First-principles data

compound; space group; case; lab value; functional; calculated band gap [eV]
Mn3O4; I41/amd; on the r2SCAN+U structure; -; HSE06 hybrid DFT; 2.78
TaCl5 (tantalum(V) chloride); #12; -; -; r2SCAN+D4; 3.08
melilite-type Sr2CdGe2OS6; -; -; band gap = 3.13 eV (powder, 295 K, diffuse reflectance); optB88-vdW; 2.20
Ni2SiO4 (dinickel orthosilicate); #227; -; -; PBE0; 5.73